DFT results

Within r2SCAN+rVV10, C14H12CuN6O2S2 (P-1, triclinic) is found to have a volume per atom of 11.1 Å3/atom. When C14H12CuN6O2S2 (P-1) is measured, the volume is 11.76 Å³/atom (296 K, diffraction).

Within r2SCAN, the uranium hafnium zirconium nitride U3Hf2ZrN6 (C2/m, monoclinic) is found to have a volume per atom of 13.2 Å3/atom.

Cu2MgP2O8 (C2, monoclinic) was studied in r2SCAN+U, where its volume per atom equals 10.9 Å3/atom.

N2H20B12 (Fm-3, cubic) was studied in r2SCAN+rVV10, where its volume per atom equals 9.1 Å3/atom. Experimentally, it has a volume of 9.46 Å³/atom (diffraction).

VGeAs (P4/nmm) was studied in r2SCAN, where its volume per atom equals 15.2 Å3/atom.

Within r2SCAN, Sc3Ni8Ir (R3m) is found to have a volume per atom of 13.0 Å3/atom.

Within r2SCAN, the hafnium iridium nitride Hf2IrN2 (I4/mmm, tetragonal) is found to have a volume per atom of 12.3 Å3/atom.

Within r2SCAN, intermetallic Rh5Pt6Cu (Immm, orthorhombic) is found to have a volume per atom of 14.4 Å3/atom.

intermetallic Mg2TiAu3 (P4/mmm, tetragonal) was studied in r2SCAN, where its volume per atom equals 17.3 Å3/atom.

the lanthanum bismuth selenide LaBiSe3 (Cmcm, orthorhombic) was studied in r2SCAN+rVV10, where its volume per atom equals 28.4 Å3/atom.

Within r2SCAN+U, UCs2Br4F2 (C2/m, monoclinic) is found to have a volume per atom of 34.3 Å3/atom.

intermetallic Ti2VMo3 (Cmmm, orthorhombic) was studied in r2SCAN, where its volume per atom equals 15.2 Å3/atom.

HgKICl2 (P21/m, monoclinic) was studied in r2SCAN+rVV10, where its volume per atom equals 34.2 Å3/atom.

Within r2SCAN+rVV10, Pd2InF8 (C2/m) is found to have a volume per atom of 13.3 Å3/atom.

Within r2SCAN+rVV10, the potassium silver calcium bromide K2AgCaBr5 (Cmc21, orthorhombic) is found to have a volume per atom of 30.5 Å3/atom.

the tin vanadium fluoride Sn2VF6 (C2/c, monoclinic) was studied in r2SCAN+U, where its volume per atom equals 15.4 Å3/atom.